According to HSE06, Ti2NAs [#194] has a theoretical band gap of 0.00 eV.
According to LDA, Pb2CdS3 [#164] has a theoretical band gap of 0.50 eV.
At the PBEsol level, Ca4Sn2SeS7 [#6] shows a theoretical band gap of 0.53 eV.
At the HSE06 level, KLi2LaAs2 [C2/m] shows a theoretical band gap of 1.45 eV.
At the WC level, Ba4AsBiO [#107] shows a theoretical band gap of 0.53 eV.
According to r²SCAN, MoO3 (molybdenum trioxide) [#173] (+2.4% equibiaxial strain in (10-10)) has a theoretical band gap of 2.61 eV. As measured, unstrained MoO3 (Pnma) has a band gap of 2.8 eV (powder, diffuse reflectance).
According to MN12-SX, Ag6As2O6SeS [#146] has a theoretical band gap of 1.54 eV.
At the PBEsol+DMFT level, InGeCrF6 [#143] ([11-20] axis strained uniaxially by -1.5%) shows a theoretical band gap of 2.42 eV.
At the r²SCAN+rVV10 level, W2Al [#140] shows a theoretical band gap of 0.00 eV.
According to TPSSh, Cu3In2GaO6 [C2/m] has a theoretical band gap of 1.31 eV.
At the HSE06+D3 level, orthorhombic Sb2Se3 [Pnma] (+2% uniaxial strain along [001]) shows a theoretical band gap of 1.51 eV. When unstrained Sb2Se3 (Pnma) is measured, the band gap is 1.2 eV (300 K).
At the r²SCAN level, monoclinic nickel diphosphide ((010)-plane biaxial strain: +3%, cell clamped out of plane) shows a theoretical band gap of 0.54 eV. Experimentally, unstrained NiP2 (C2/c) has an optical gap of 0.73 eV (300 K, direct).